crystal, symmetry, system, theory, remark, result, experiment
LT-zirconium molybdate, -, +1% axial strain in the [001] direction, PBEsol, -, "softest optical mode frequency at q = 0 (negative if unstable) 29.45 cm⁻¹; relative permittivity ε_r (electronic contribution, averaged over directions) 3.746; directionally averaged long-wavelength refractive index 1.935", -
HfZrSi, "P6_3/mmc, no. 194", -, BEEF-vdW, -, softest optical mode frequency at q = 0 (negative if unstable) 84.95 cm⁻¹, -
W3SnS6Se2, "P3m1, no. 156", -, r2SCAN+D3(BJ), without LO-TO splitting, highest optical phonon frequency at Γ 419 cm⁻¹, -
AlGa3Sb2Bi2, "Fmm2, no. 42", -, PBEsol, -, volume 30.2 Å³/atom, -
LiYSe2, "P3m1, no. 156", -, AM05, -, calculated band-gap energy 2.04 eV, -
Sr3PdAs4, "Immm, no. 71", biaxially strained by -1.2% in the (001) plane, MACE-MPA-0 (machine-learned potential), -, strain energy 1.889 meV per atom; mean in-plane normal stress in the tension-positive convention -0.946 GPa, -
sodium hexafluorostannate, "P-31m, no. 162", -, LDA, -, calculated band-gap energy 5.10 eV, -
YOs, "P6_3/mmc, no. 194", -, r2SCAN, -, mean density of states in a window of roughly ±0.2 eV centred on E_F 0.368 states/eV per atom; average v_F 7.576 10⁵ m/s; direction-averaged Drude plasma frequency 5.441 eV; in-plane Drude plasma frequency 2.581 eV; unscreened plasma frequency along c 8.689 eV; direction-averaged resistivity scaling figure of merit (ρ_0λ) 15.38 10⁻¹⁶ Ω m², -
MgScAuCu, "F-43m, no. 216", -, revTPSS, -, ΔE_f -0.44 eV/atom, -
Ni3As2O8, P-1, -, r2SCAN+rVV10, -, net magnetization 0.31 μB per atom, -
WTlOBr4, "C2/m, no. 12", -, LDA, -, ΔE_f -1.45 eV/atom, -
Ti3Co2Ir3, "P-62m, no. 189", -, r2SCAN, -, calculated band-gap energy 0.00 eV, -
Rb2CAs2, C2/m, -, r2SCAN, -, "relative permittivity ε_r (electronic contribution, averaged over directions) 3.874; directionally averaged long-wavelength refractive index 1.968", -
RbCdYBr3Cl3, P1, -, PBEsol, -, incompressibility 13 GPa, -
AgTlTe, "P-6m2, no. 187", -, PBEsol, -, "G_VRH 11.76 GPa; E_VRH 31.84 GPa; E − E(Pnma) 42.04 meV per atom; Voigt-Reuss-Hill Poisson ratio ν_VRH 0.354; polycrystalline P-wave velocity 2.488 km/s; speed of sound (shear waves, polycrystal) 1.182 km/s", -
GaGe2P, "I-42d, no. 122", -, r2SCAN, -, volumetric mass density 4.709 g/cm^3; mean nearest-neighbour distance 2.402 Å; lattice constant a 5.594 Å; cell parameter along the c axis 11.09 Å; mean P-site bond distance (CN = 4) 2.388 Å, -
Pt2Al3, P-3m1, -, r2SCAN+rVV10, -, ΔE_f -1.06 eV/atom, formation enthalpy = -475 kJ/mol (quoted from the de Boer and Pretorius compilations)
NaAgO2, "C2/m, no. 12", -, PBEsol, without LO-TO splitting, highest optical phonon frequency at Γ 579 cm⁻¹, -
Fe4Ga3, I4/mmm, on the lattice of Fe4Al3, PBEsol+DMFT, -, max. long-lived d moment (PM state) 1.615 Bohr magnetons; max. instantaneous d moment 2.251 Bohr magnetons, -
YV2Al4, I4/mmm, -, LDA, -, ΔE_f -0.36 eV/atom, -
Si3C, "P3m1, no. 156", at 6 GPa, PET-MAD-S 1.6 (machine-learned potential), -, volume 13.9 Å³/atom, -
LaTaSi3, P63/mmc, -, PET-OMAD-S (machine-learned potential), -, G_VRH 69.47 GPa; E_VRH 175.6 GPa; elastic constant C11 237.3 GPa; elastic constant C12 94.69 GPa; elastic constant C13 58.05 GPa; elastic constant C33 223.5 GPa, -
Ta2O5, Cmmm, -, HSE06, -, volume 13.7 Å³/atom, Ta2O5 (Pmmm): volume = 12.73 Å³/atom (diffraction)
wurtzite gallium antimonide, "P6_3mc, no. 186", -, r2SCAN, -, softest optical mode frequency at q = 0 (negative if unstable) 42.36 cm⁻¹; basal-plane (⊥ c) lattice thermal conductivity at T = 300 K 31.26 W m⁻¹ K⁻¹, "GaSb (cubic, F-43m): thermal conductivity = 0.33 W/(cm K), or 33 W/(m K) (300 K)"
TaNbNi, "Ima2, no. 46", -, PBEsol, -, electrical resistivity at 300 K 58.3 uOhm cm, -
Ir4BiSb3P4, "P1, no. 1", -, PET-OMat-S (machine-learned potential), -, incompressibility 143 GPa, -
LaIrSiC, P4/nmm, -, r2SCAN, -, electrical resistivity at 300 K 26.2 uOhm cm, -
silver gallium selenide, "P-4m2, no. 115", -, HSE06, -, calculated smallest valence-to-conduction band gap at the same k-point 0.905 eV, AgGaSe2 (I-42d): band gap = 1.83 eV
KNaAl2Si2, "P4mm, no. 99", -, SevenNet-0 (machine-learned potential), -, ΔE_f -0.13 eV/atom, -
Ta3MoCo2, "Fmm2, no. 42", -, EAM (force field), -, volume 15.2 Å³/atom, -
L12 PtPd3, Pm-3m, -, PET-OMAD-S (machine-learned potential), -, volume 14.6 Å³/atom, -
BeMg3Te3S, "Cm, no. 8", -, vdW-DF3-opt2, -, direction-averaged hole mass m_h (harmonic mean) 0.451 m₀, -